Calculations on AgFeAs in P4/nmm with PBE (remark: doubtful) yield a density of states within about 0.2 eV of the Fermi level of 0.439 states/eV per atom.

With r2SCAN, we obtain for the ordered W₀.₅Mo₀.₅O₂ (010) surface in Cmmm (slab thickness = 14.0 Å) (remark: doubtful: it includes the strain energy of another functional's geometry) a surface energy of 1.50 J/m².

With PBEsol, we obtain for the (001) surface of WGe in P213 (12.5 Å film) a work function of 4.45 eV.

With PBEsol, we obtain for Zn substituting for Al in AlNbO₄ in Pnc2 (1-in-4 replacement) (remark: doubtful) a net spin moment of the cell of 1 μB and a largest spin moment on one atom of 0.295 μB.

With PET-MAD-S 1.6 (machine-learned potential), we obtain for Sn substituting for In in Sr₂Pd₂In in P1̄ (1-in-6 replacement) a substitution energy of -0.34 eV.

Calculations on the Co₂Pt₃Ni (100) surface in C2/m (slab thickness = 13.1 Å) with PBEsol yield a net moment of 0.91 μB per atom.

With PBEsol, we obtain for Cs₂Cu₂TiSe₄ in P4₂/mcm a theoretical widest gap near the Fermi level of 1.314 eV and a theoretical gap between filled and empty levels of 1.314 eV.

Calculations on Ge substituting for Al (next to 10 Al and 2 Mo) in MoAl5 in C2/c (1 in 30) with PBE yield a density of states within about 0.4 eV of the Fermi level of 0.288 states/eV per atom.

Calculations on ordered Sn₀.₅Ge₀.₅O₂ in P2₁/m with HSE06@PBE yield a theoretical band gap of 3.06 eV.

With PBEsol, we obtain for MnFeCo₂ in P4mm (remark: doubtful) a lowest optical phonon at the zone centre (negative if imaginary) of 162.3 cm⁻¹.

Calculations on α-SnO with rev-vdW-DF2 yield a volume of 17.9 Å³ per atom. Experimentally, it has a volume of 17.48 Å³/atom (diffraction).

With HSE06@PBE, we obtain for ordered Sn₀.₂₅Si₀.₇₅O₂ in Immm a theoretical widest gap near the Fermi level of 5.752 eV and a theoretical gap between filled and empty levels of 5.752 eV.

Calculations on ordered CsSn₀.₅Ge₀.₅Cl₃ in P4/mmm with PBE+D3 yield a volume of 32.7 Å³ per atom.

Calculations on PdAg₃ in Pnnm with PBE yield a volume of 17.1 Å³ per atom.

Calculations on the AuCuSn₂ (101̄0) surface in P3̄m1 (slab thickness = 3.7 Å) with SevenNet-0 (machine-learned potential) yield a surface energy of 0.38 J/m².

With LDA, we obtain for KRbSn₂O₃ in R3̄m an elastic Debye temperature of 276.1 K.

With r2SCAN, we obtain for the Ir₃Rh (010) surface in C2/m (slab thickness = 8.1 Å) a work function of 4.82 eV.

Calculations on Al4SbPAs2 in Pm with PW91 yield a theoretical band gap of 0.72 eV.

Calculations on the (010) surface of HfTaNbC3 in Imm2 (4.5 Å film) with PBEsol yield a surface energy of 2.02 J/m².

Calculations on a nanosheet of PbZrBr₆ in P312 (thickness of 2 layers) with r2SCAN+D3(BJ) yield a mean distance to the nearest neighbour of 2.685 Å, a height between the outermost atoms of 9.432 Å and a mean spacing of the layers of 6.327 Å.

With rev-vdW-DF2, we obtain for a nanosheet of 2H-VTe₂ (thickness 1 layer) (remark: doubtful: the gap is so narrow that the bands may be crossed or inverted) a theoretical band gap of 0.12 eV.

Calculations on ordered Zn₀.₁₂₅Cd₀.₈₇₅S₀.₅Se₀.₃₇₅Te₀.₁₂₅ in Pm with PBE yield a mean distance from Cd to its 4 nearest neighbours of 2.637 Å and a mean distance from Zn to its 4 nearest neighbours of 2.536 Å.

With LAK, we obtain for Li₄PCl in R3̄m (remark: doubtful) a hole mass (harmonic mean over directions) of 0.602 m_e.

With SevenNet-l3i5 (machine-learned potential), we obtain for the (100) surface of D022-TiGa3 in I4/mmm (7.6 Å film) a surface energy of 1.22 J/m².